Computed values

Compound, Space group, System, Theory, Remark, Result, experiment
rhombohedral Bi2 Sr1 Te4, R-3m, -, r²SCAN+rVV10, -, energy cost of exfoliation per unit area (ΔE_exf) 18.2 meV/Å^2; exfoliation energy without dispersion correction 4.49 meV/Å^2, -
tetragonal Ba1 La2 O5 Pt1, P4/mbm, -, r2SCAN, -, net spin moment 0.0 μB per atom, -
cubic calcium metaniobate(110), Fm-3m, -, band alignment in G0W0 (on r²SCAN's bands), about 1.3 eV less on a face of like energy; a learned potential puts a cut that couldn't be used 0.21 J/m² lower; the crystal distorts in a learned potential, G0W0 ionization potential 8.07 eV; one-shot GW electron affinity at the most stable facet 5.07 eV, -
rhombohedral Ba3 La4 O9, R3, Ca substitutional on La, "r²SCAN, against HSE06's band edges", -, donor depth below E_c 3.64 eV; energy separation between the deepest defect level and the nearest band edge 0.73 eV; defect acceptor level above the valence band edge 0.73 eV; defect capture barrier E_b (classical) 0.58 eV; peak position of the acceptor luminescence band 1.99 eV, -
hexagonal Er1 Pt5(30-31), P6/mmm, -, r2SCAN, -, WF 4.6 eV, -
triclinic Hf7 N8(212), P-1, -, the study of adsorption in HSE06 (starting from r²SCAN's structures), -, hybrid-DFT (HSE06) adsorption energy for *H -0.41 eV, -
Ho6NpO12, R-3, -, r2SCAN, -, bulk modulus B 156 GPa, -
spinel cadmium aluminum selenide, -, -, r2SCAN, -, calculated density 4.99 g cm⁻³; ΔE vs. competing phases 58 meV per atom; cohesion energy 3.54 eV/atom, "density = 5.13 g/cm³ (spinel, metastable high-pressure phase, X-ray density)"
monoclinic Ba6 Ir1 O2(100), C2/c, -, r2SCAN, "on (100), next to Ba and Ir", "E_ads(dissociated H2, adjacent fragments, r2SCAN) -1.17 eV", -
stannite copper zinc tin selenide, -, -, r2SCAN, -, ΔE for the lowest-energy site swap of two unlike atoms 0.13 eV, -
Mg2Ni4Ga3, Cmce, -, r2SCAN, -, calculated density 6.57 g cm⁻³; ΔE vs. competing phases 64 meV per atom; cohesion energy 3.69 eV/atom; D(E_F) 0.46 per eV per atom, -
tetragonal Be1 Hg3 Se4(102), I-42m, -, r²SCAN+rVV10, -, E_surf 0.4 J m-2, -
rhombohedral Al2 C1 S1(0001), R-3m, -, r2SCAN, -, E_surf 0.0 J m-2, -
orthorhombic lanthanum yttriate(100), Pnma, -, r²SCAN+rVV10, -, E_surf 1.3 J m-2, -
orthorhombic Al4 Co1 Mg1, Cmcm, -, r2SCAN, -, net spin moment 0.0 μB per atom, -
rhombohedral Mo3 N2, R-3m, dilute Sm dopant, r2SCAN, -, ΔH_sol(Sm on Mo site) 0.01 eV; solution energy of Sm on the Mo site at saturation 2.68 eV; volume change per Sm atom substituting for Mo 10.5 Å³, -
C49 zirconium disilicide(111), -, -, r2SCAN, -, E_surf 1.5 J m-2, -
monoclinic Br3 Rb1 Zn1, P21, -, r2SCAN, -, net spin moment 0.0 μB per atom, -
monoclinic Co2 Tc1 Te4, C2/m, -, r²SCAN+rVV10, -, energy cost of exfoliation per unit area (ΔE_exf) 23.1 meV/Å^2, -
double perovskite Sr2CoTeO6, -, -, HSE06, -, calculated band gap E_g 3.1 eV, -
τ-boride Ni20AlB14, -, -, r2SCAN, -, net spin moment 0.0 μB per atom, -
orthorhombic Cs1 Dy1 Hg1 Te3(010), Cmcm, -, r²SCAN+rVV10, 4f levels left out, χ (semilocal DFT) 1.54 eV; IE (semilocal DFT) 2.82 eV, -
tetragonal O2 Pb1 Sc2, I4/mmm, -, r2SCAN, -, G-modulus 31 GPa; modulus of elasticity in tension 82 GPa, -
ZrSe3, P21/m, -, r²SCAN+D4, -, mean atomic volume 24 Å³ per atom, volume = 23.89 Å³/atom (diffraction)